Simulation summary

cobalt sulfarsenide in #198
functional: GGA-PBEsol
G_VRH: 118.7 GPa
Young's modulus (Voigt–Reuss–Hill average): 285.3 GPa
elastic stiffness c11: 364.7 GPa
elastic stiffness c12: 56.68 GPa
elastic stiffness c44: 99.64 GPa

alpha2-trititanium aluminide, at 4.5 gigapascals
functional: PET-OMAD-S (machine-learned potential)
G_VRH: 80.93 GPa
Young's modulus (Voigt–Reuss–Hill average): 203.9 GPa
elastic stiffness c11: 256.8 GPa
elastic stiffness c12: 104.9 GPa
elastic stiffness c13: 82.75 GPa
elastic stiffness c33: 224.1 GPa
expt.: Ti3Al (P63/mmc) at ambient pressure: shear modulus 59 GPa, C11 176.2 GPa, C12 87.8 GPa, C13 62.6 GPa (single crystal, rectangular parallelepiped resonance), C33 225.1 GPa (single crystal, rectangular parallelepiped resonance); Ti3Al (α2, P63/mmc) at ambient pressure: Young's modulus 145 GPa

InGa2N3 in P3m1
functional: PET-OMAD-S (machine-learned potential)
G_VRH: 74.78 GPa
Young's modulus (Voigt–Reuss–Hill average): 193.7 GPa
elastic stiffness c11: 271.8 GPa
elastic stiffness c12: 100.8 GPa
elastic stiffness c13: 86.90 GPa
elastic stiffness c33: 326.7 GPa

AuCu3-type ScIn3 in Pm-3m
functional: PET-OMAD-S (machine-learned potential)
G_VRH: 26.52 GPa
Young's modulus (Voigt–Reuss–Hill average): 69.77 GPa
elastic stiffness c11: 95.53 GPa
elastic stiffness c12: 46.62 GPa
elastic stiffness c44: 28.00 GPa
Poisson's ratio ν_H in the Hill approximation: 0.315

HgZnS₂ in #160
functional: GGA-PBEsol
G_VRH: 22.39 GPa
Young's modulus (Voigt–Reuss–Hill average): 60.39 GPa
elastic stiffness c11: 96.67 GPa
elastic stiffness c12: 47.38 GPa
elastic stiffness c13: 48.36 GPa

ScGaN2 in P3m1, -2% biaxial strain in the (0001) plane
functional: GGA-PBEsol
G_VRH: 56.67 GPa
Young's modulus (Voigt–Reuss–Hill average): 153.3 GPa
elastic stiffness c11: 277.9 GPa
elastic stiffness c12: 132.2 GPa
elastic stiffness c13: 124.9 GPa

3C-silicon carbide in #216
functional: PET-OMAD-S (machine-learned potential)
G_VRH: 172.9 GPa
Young's modulus (Voigt–Reuss–Hill average): 408.1 GPa
elastic stiffness c11: 369.9 GPa
elastic stiffness c12: 134.2 GPa
elastic stiffness c44: 223.6 GPa
Poisson's ratio ν_H in the Hill approximation: 0.180
expt.: shear modulus 192 GPa (zinc blende (3C, beta), quoted earlier experiment), Young's modulus 410 GPa (3C, polycrystal), C11 390 GPa (cubic), C12 142 GPa (cubic), C44 252 GPa (β (zincblende)), Poisson's ratio 0.2 (chemical vapour deposited)

L12 hafnium trialuminide in #221
functional: DFT-LDA
G_VRH: 72.38 GPa
Young's modulus (Voigt–Reuss–Hill average): 179.8 GPa
elastic stiffness c11: 196.9 GPa
elastic stiffness c12: 75.68 GPa
elastic stiffness c44: 81.49 GPa
Poisson's ratio ν_H in the Hill approximation: 0.242

cristobalite-type boron arsenate, at 6 gigapascals
functional: GGA-PBEsol
G_VRH: 42.71 GPa
Young's modulus (Voigt–Reuss–Hill average): 107.4 GPa
elastic stiffness c11: 132.3 GPa
elastic stiffness c12: 6.21 GPa
elastic stiffness c13: 73.67 GPa

TaW₂Ti in #47
functional: PET-OMAD-S (machine-learned potential)
G_VRH: 47.75 GPa
Young's modulus (Voigt–Reuss–Hill average): 133.0 GPa
Poisson's ratio ν_H in the Hill approximation: 0.393
isotropic aggregate V_P: 4.190 km s⁻¹
aggregate shear-wave velocity V_S: 1.760 km s⁻¹
Debye temperature derived from elastic moduli: 234.8 K

IrRh in P4/mmm
functional: PET-OMAD-S (machine-learned potential)
G_VRH: 216.7 GPa
Young's modulus (Voigt–Reuss–Hill average): 534.5 GPa
max. Γ phonon freq. (computed cell): 223.6 1/cm
enthalpy of mixing ΔH_mix with respect to pure Fm-3m iridium and Fm-3m rhodium: -11.15 meV per atom
Poisson's ratio ν_H in the Hill approximation: 0.234
isotropic aggregate V_P: 5.917 km s⁻¹

YPtAs in #216
functional: GGA-PBEsol
G_VRH: 37.71 GPa
Young's modulus (Voigt–Reuss–Hill average): 101.8 GPa
elastic stiffness c11: 163.0 GPa
elastic stiffness c12: 88.83 GPa
elastic stiffness c44: 38.13 GPa
Poisson's ratio ν_H in the Hill approximation: 0.350

luzonite Cu₃AsS₄
functional: GGA-PBEsol
G_VRH: 33.57 GPa
Young's modulus (Voigt–Reuss–Hill average): 88.97 GPa
elastic stiffness c11: 113.3 GPa
elastic stiffness c12: 69.94 GPa
elastic stiffness c13: 71.33 GPa
elastic stiffness c33: 111.3 GPa
expt.: Cu3AsS4 (phase not stated): shear modulus 47.5 GPa (298 K, ultrasound), Young's modulus 132 GPa (298 K)

TaMo in Pm-3m
functional: PET-OMAD-S (machine-learned potential)
G_VRH: 53.22 GPa
Young's modulus (Voigt–Reuss–Hill average): 147.5 GPa
elastic stiffness c11: 315.0 GPa
elastic stiffness c12: 164.9 GPa
elastic stiffness c44: 42.16 GPa
Poisson's ratio ν_H in the Hill approximation: 0.386

RbK₃F₄ in #221
functional: GGA-PBEsol
G_VRH: 17.08 GPa
Young's modulus (Voigt–Reuss–Hill average): 43.66 GPa
max. Γ phonon freq. (computed cell): 222.7 1/cm
KF–RbF mixing energy (Fm-3m endmembers as reference): 10.13 meV per atom
Poisson's ratio ν_H in the Hill approximation: 0.278
isotropic aggregate V_P: 4.326 km s⁻¹

rock-salt silver bromide in #225
functional: GGA-PBEsol
G_VRH: 10.53 GPa
Young's modulus (Voigt–Reuss–Hill average): 29.60 GPa
elastic stiffness c11: 77.88 GPa
elastic stiffness c12: 39.57 GPa
elastic stiffness c44: 6.89 GPa
Poisson's ratio ν_H in the Hill approximation: 0.406
expt.: shear modulus 8.89 GPa (rock salt, 298 K, Hill average of single-crystal constants, ultrasonic pulse), Young's modulus 24.7 GPa, C11 56.3 GPa (cubic, single crystal, 298 K), C12 34.14 GPa (195 K), C44 7.2 GPa (rock-salt, single crystal, 300 K), Poisson's ratio 0.401 (isotropic-solid value)